First-principles data

| Crystal | Symmetry | System | measured | Functional | Remark | Heat of formation [eV atom⁻¹] |
|---|---|---|---|---|---|---|
| trigonal InAgAu3 | P3m1 | - | - | PBE+D3(BJ) | doubtful: it includes the strain energy of another functional's geometry | 0.0 |
| orthorhombic GeTe | Ibam | - | GeTe (R3m): formation enthalpy = -49.6 kJ/mol (at 298 K) | MACE-MPA-0 (machine-learned potential) | doubtful: it includes the strain energy of another functional's geometry | 0.0 |
| NiSi | Pmmn | - | NiSi (Pnma): formation enthalpy = -89.6 kJ/mol (298 K) | r²SCAN | - | -0.4 |
| WCu5 | P6322 | - | - | MACE-MPA-0 (machine-learned potential) | - | 0.3 |
| monoclinic TiZr2Si3O12 | P2 | - | - | GGA-PBE | - | -2.9 |
| trigonal Ru3Al2Sc | P-3m1 | - | - | LAK | doubtful: it includes the strain energy of another functional's geometry | -0.7 |
| Cd4Mg2Zn2Se3Te5 | Pm | - | - | r²SCAN | - | -0.8 |
| cubic PtNa2H6 | Fm-3m | - | - | r²SCAN | - | -0.4 |
| alpha-cristobalite SiO2 | P4_12_12 | - | formation enthalpy = -909.5 kJ/mol (α-cristobalite, 298 K) | GGA-PBEsol | - | -2.9 |
| monoclinic Ni2Pd | C2/c | - | - | PET-OMat-S (machine-learned potential) | - | 0.0 |
| 1T-TiSe2 | P-3m1 | sheet, 1 layer | - | PET-OMAD-S (machine-learned potential) | doubtful: it includes the strain energy of another functional's geometry | -1.1 |
| 2H-WSSe | - | 2D sheet, 1 layer | - | MS2 | doubtful: it includes the strain energy of another functional's geometry | -0.7 |
| MgCo6Si2Ge4 | P-6m2 | - | - | RPBE | doubtful: it includes the strain energy of another functional's geometry | -0.2 |
| SnGe2Si3N8 | Pm | - | - | PET-OMat-S (machine-learned potential) | - | -0.5 |
| orthorhombic FeSc3Y3P2 | Amm2 | - | - | AM05 | doubtful: it includes the strain energy of another functional's geometry | -0.7 |
| Ti2Sn3Se10 | C2/m | - | - | PBE+D3(BJ) | - | -0.6 |
| orthorhombic AlB3Sb2As2 | Cmm2 | - | - | GGA-PBEsol | - | 0.3 |
| rhombohedral ScLi6Na | R-3m | - | - | GGA-PBEsol | - | 0.2 |
| orthorhombic AlScN2 | Pmmn | - | - | GGA-PBE | doubtful: it includes the strain energy of another functional's geometry | -1.5 |
| HfSiO4 | Cmmm | - | HfSiO4 (I41/amd): formation enthalpy = -2050 kJ/mol (powder, 298 K, drop solution calorimetry) | GGA-PBEsol | - | -3.0 |
| orthorhombic Mo2W3 | Fmmm | - | - | SevenNet-l3i5 (machine-learned potential) | - | 0.0 |
| monoclinic Zn3MgSSeTe2 | Pm | - | - | PET-OMat-S (machine-learned potential) | - | -0.7 |
| monoclinic Ga2O3 | - | - | formation enthalpy = -1090 kJ/mol (monoclinic beta) | GGA-PBEsol | - | -1.9 |
| ilmenite NaSbO3 | R-3 | - | - | GGA-PBE | doubtful: it includes the strain energy of another functional's geometry | -1.5 |